DFT results

When KS₆Ta₃ [P6̄2m] is calculated with DFT-PBEsol, the calculated band-gap energy is 0.00 eV.

When Cd3Ti2O7 [Cmc21] is calculated with DFT-HSE06, the calculated band-gap energy is 3.61 eV.

When GdRuSn [P-62m] is calculated with DFT-r2SCAN, the calculated band-gap energy is 0.00 eV.

We ran DFT-HSE06 on Cu2MgBr4 [I-42m] and found that its calculated band-gap energy is 3.14 eV.

We ran DFT-r2SCAN on CuGd₃O₆ [P1̄] and found that its calculated band-gap energy is 0.96 eV.

We ran DFT-HSE06 on AlInS₂Se [P6₁] and found that its calculated band-gap energy is 2.92 eV.

We ran DFT-HSE06 on Cu3Ta7O19 [P63/m] and found that its calculated band-gap energy is 2.47 eV.

When BaO₃Zn₂ [Cmc2₁] is calculated with HSEsol, the calculated band-gap energy is 3.55 eV.

We ran DFT-r2SCAN on Li3BiO4 [Pnma] and found that its calculated band-gap energy is 1.85 eV.

As measured, CuGaSeTe (I-42d) has a band gap of 1.5 eV (film, optical transmittance and reflectance). When CuGaSeTe [Cc] is calculated with r2SCANh, the calculated band-gap energy is 1.28 eV.

When B₃Ca₄O₁₀Y [Cm] is calculated with DFT-HSE06, the calculated band-gap energy is 6.33 eV.

When Rb2TeS4 [C2/m] is calculated with r2SCANh, the calculated band-gap energy is 2.36 eV.